Calculations on Hg3AsSe4Br [No. 186] with r²SCAN+rVV10 yield a m_e* of 0.23 mₑ. Measurements on TlSbS2 (P-1) find a volume of 26.66 Å³/atom (diffraction). With HSE06+D3, we obtain for triclinic TlSbS2 a volume per atom of 25.4 A^3/atom. Calculations on antifluorite Li2S [Fm-3m] with a calculation of masses (PBEsol's bands fitted to HSE06's, without spin-orbit coupling) yield an assured DOS mass m_d* for electrons from HSE06 of 0.84 mₑ. With phonons alone in PBEsol, at 300 K, we obtain for PaIr3 [Pm-3m] an electron mean free path λ (300 K) of 22.1 nm. With r2SCAN, we obtain for BaIrSn3 [No. 107] a volume per atom of 26.6 A^3/atom. With r2SCAN, we obtain for Ba3Ga3NbSi2O14 [P321] a volume per atom of 14.3 A^3/atom. With r2SCAN, we obtain for V2OsSi [F-43m] a magnetization M of 0.48 μB per atom. Calculations on Pr2Rh2Cd [No. 127] with r²SCAN+rVV10 yield a volumetric mass density of 8.84 g/cm³, a decomposition energy ΔE_d (compound minus competing phases) of 34 meV/atom and a DOS(E_F) of 0.69 per eV per atom. With G₀W₀@r²SCAN, we obtain for Ta2H7SiAs3O18 [No. 1] (start: r²SCAN) a minimum direct gap from r²SCAN-based G₀W₀ of 6.65 eV and a lowest direct bandgap relative to the fundamental bandgap (one-shot GW from r2SCAN) of 0.00 eV. Calculations on NaAu5Cd4 [No. 123] with r²SCAN+rVV10 yield a degree of current spin polarization (negative when minority-spin dominated) of 0.0 % and a plasma frequency anisotropy (ω_p,max − ω_p,min) of 2.66 eV. With optB86b-vdW, we obtain for GeAsP [Pmc21] an enthalpy of formation of -0.02 eV atom⁻¹. With r2SCAN, we obtain for NaTaO3 [No. 148] a highest Γ-point phonon frequency without LO–TO splitting of 797 1/cm, a position of the strongest Raman peak between 700 and 1400 cm⁻¹ of 732 1/cm, a Raman efficiency of the most intense line between 700 and 1400 cm⁻¹ of 194.5 10⁻⁹ per cm and steradian, a total Raman scattering efficiency in the 700–1400 cm⁻¹ range (excluding LO modes) of 194.5 10⁻⁹ per cm and steradian and an area of the most intense Raman band in the 700–1400 cm⁻¹ range as a percentage of the full-spectrum area of 44 %.